orthorhombic HfVSiGe [Pmm2, no. 25] / DFT-PBE / lattice constant a: 3.670 Å / lattice constant b: 7.523 Å / lattice constant c: 4.651 Å / density: 8.538 g/cm³ / mean distance to the nearest neighbour: 2.582 Å
Ga3AlN4 [R-3m], -0.75% biaxial strain in the (0001) plane / DFT-PBE / mean electron mass: 0.26 electron masses
rhombohedral ordered PbHf0.5Ti0.5O3 [R3m, no. 160] / SevenNet-l3i5 (machine-learned potential) / lowest optical phonon at the zone centre (negative if imaginary): -52.21 cm⁻¹
D023 MnPd3 [I4/mmm, no. 139], ferromagnetic (110) planes stacked antiferromagnetically / DFT-PBE / density: 10.29 g/cm³ / mean distance to the nearest neighbour: 2.768 Å
orthorhombic PdFe2 [Fmmm, no. 69] / AM05 / density of states within about 0.2 eV of the Fermi level: 0.816 states/eV per atom / mean Fermi velocity: 3.437 10⁵ m/s / spin polarisation near the Fermi level: -60.45 % / largest spin moment on one atom: 2.755 μB
tetragonal gold monobromide [I41/amd, no. 141], under an applied pressure of 2 GPa / DFT-r2SCAN / calculated band gap: 2.05 eV
orthorhombic SrBi2 [Cmcm, no. 63] / BLYP (remark: without LO-TO splitting) / top optical phonon: 107 cm⁻¹
monoclinic HfPtS2Se2 [Pm, no. 6] / PBE+D3(BJ) / lowest optical phonon at the zone centre (negative if imaginary): 75.21 cm⁻¹
hexagonal HfSiC2 [P63mc, no. 186], (0001) in-plane biaxial strain of -1.6% / DFT-PBEsol (remark: doubtful) / energy relative to the unstrained cell: 5.934 meV/atom
trigonal silicon diselenide [P3121, no. 152] / DFT-PBEsol / volume: 24.7 Å³ per atom [observed: SiSe2 (Ibam): volume 28.28 Å³/atom (diffraction)]
AlSb [F-43m] / DFT-PBE / volume: 30.1 Å³ per atom [observed: volume 28.86 Å³/atom (diffraction)]
hexagonal VRuN2 [P-6, no. 174] / MACE-MPA-0 (machine-learned potential) (remark: without LO-TO splitting) / top optical phonon: 447 cm⁻¹
cubic Ca3NbO4 [Pm-3m, no. 221] / DFT-PBEsol / bulk modulus: 149 GPa
TaNbO4 [Pmmm] / DFT-r2SCAN / density of states within about 0.4 eV of the Fermi level: 0.387 states/eV per atom
orthorhombic SrSb2V2O9 [Aea2, no. 41] / PBE+U / net moment: 0.00 μB per atom
monoclinic ordered Ta0.25Nb0.75As0.5P0.5 [Cm, no. 8] / PET-OMat-S (machine-learned potential) / energy of formation: -0.79 eV per atom
orthorhombic LuCu6Al6 [Immm, no. 71], (001) in-plane biaxial strain of -0.8% / PET-OMat-S (machine-learned potential) / volume: 14.2 Å³ per atom
rhombohedral YAl3O6 [R3, no. 146], +1.6% [0001] uniaxial strain / DFT-r2SCAN (remark: doubtful) / hole mass (harmonic mean over directions): 2.133 m_e
rhombohedral RhAl4 [R-3m, no. 166] / MACE-MPA-0 (machine-learned potential) / shear modulus (Hill average): 39.71 GPa / Young's modulus (Hill average): 104.3 GPa / elastic constant C11: 146.3 GPa / elastic constant C12: 64.41 GPa / elastic constant C13: 63.34 GPa / elastic constant C33: 163.3 GPa
orthorhombic Hf2Ti2NbN5 [Imm2, no. 44] / DFT (LDA) (remark: doubtful: it includes the strain energy of another functional's geometry) / energy of formation: -2.03 eV per atom
rhombohedral Hf2TiSe6 [R-3, no. 148], +1.2% [11-20] uniaxial strain / vdW-DF (remark: doubtful) / density of states within about 0.2 eV of the Fermi level: 0.090 states/eV per atom
orthorhombic ordered Si2.5Ge0.5C2 [Imm2, no. 44], -1% [010] uniaxial strain / PET-OMat-S (machine-learned potential) / energy relative to the unstrained cell: 1.134 meV/atom / uniaxial stress, positive in tension: -2.901 GPa
InBAs2 [P-4m2], +4.5% biaxial strain in the (001) plane / PBEsol+D3(BJ) / volume: 20.5 Å³ per atom
cubic ordered ZnSe0.25S0.75 [P-43m, no. 215] / r²SCAN+D4 / calculated smallest direct gap: 2.446 eV